Calculated properties

formula	symmetry	system	method	result	observed
Re5Ga	Cmmm	+1.5% biaxial strain in the (100) plane	r2SCAN	lattice constant a 3.916 Å; lattice constant b 11.20 Å; lattice constant c 4.066 Å; density 18.64 g/cm³; mean distance to the nearest neighbour 2.673 Å; shortest distance from Re to its first shell of neighbours 2.599 Å	-
Ge5SnS5Te	P3m1	(0001)-plane biaxial strain: -3.6%	rVV10	lattice constant a 3.703 Å; lattice constant c 24.78 Å; density 4.344 g/cm³; mean distance to the nearest neighbour 2.596 Å; shortest distance from Sn to its first shell of neighbours 2.990 Å; longest distance from Sn to its first shell of neighbours 2.990 Å	-
L10 CoPt	P4/mmm	-1% uniaxial strain along [001]	r2SCAN	lattice constant a 2.682 Å; lattice constant c 3.693 Å; density 15.88 g/cm³; mean distance to the nearest neighbour 2.647 Å; shortest distance from Pt to its first shell of neighbours 2.647 Å; longest distance from Pt to its first shell of neighbours 2.682 Å	unstrained CoPt (P4/mmm): a = 2.691, c = 3.684 Å (diffraction); unstrained CoPt (phase not stated): density 15.7 g/cm³ (X-ray density)
4H-ZnS	P63mc	-	r2SCAN	lattice constant a 3.808 Å; lattice constant c 12.47 Å; density 4.133 g/cm³; mean distance to the nearest neighbour 2.333 Å; shortest distance from Zn to its first shell of neighbours 2.333 Å; longest distance from Zn to its first shell of neighbours 2.338 Å	a = 3.82, c = 12.48 Å (4H); ZnS (α, hexagonal, P63mc): density 3.98 g/cm³